Calculated properties

Within PBE0@PBE, Nb2O5 (P2/m, #10) is found to have a calculated band gap of 4.25 eV. Measurements on it find a band gap of 3.1 eV (monoclinic, powder, diffuse reflectance spectroscopy).
CaY2Se4 (Fd-3m, #227) was studied in DFT-PBE, where its calculated band gap equals 2.13 eV.
A sheet of YOBr (on the lattice of SbOBr) was studied in DFT-HSE06, where its calculated band gap equals 6.10 eV.
Within DFT-r2SCAN, ZnCdMg2Te4 (P3m1, #156) (ordered, space group P3m1, 30% unlike pairs) is found to have a calculated band gap of 1.64 eV.
Within DFT-PBE, RuCoSn2 (P21) (-0.5% biaxial strain in the (010) plane) is found to have a calculated band gap of 0.00 eV.
Within SCAN, Li6PAs (P-6m2, #187) (ε_biax = +4.5% in the (10-10) plane, all other strains zero) is found to have a calculated band gap of 1.05 eV.
A sheet of SbAsN2 (+0.75% biaxial strain in its plane) was studied in HSE06@PBE, where its calculated band gap equals 2.70 eV.
GaScO3 (R3c, #161) was studied in vdW-DF-C09, where its calculated band gap equals 3.66 eV.
Within GW (G0W0 from PBE), MgCdSSe (P3m1, #156) is found to have a calculated band gap of 2.74 eV.
Within vdW-DF-C09, W2SSe3 (P3m1, #156) (remark: doubtful: the k-points may have missed a band edge, or a crossing of bands) is found to have a calculated band gap of 0.81 eV.
Within HSE06@PBE, cubic perovskite ZnRbF3 ((111) in-plane biaxial strain of +1.5%) is found to have a calculated band gap of 5.98 eV.
NbTaZrN3 (Imm2, #44) (under uniaxial strain of +1% in the [100] direction) was studied in DFT-PBE, where its calculated band gap equals 0.00 eV.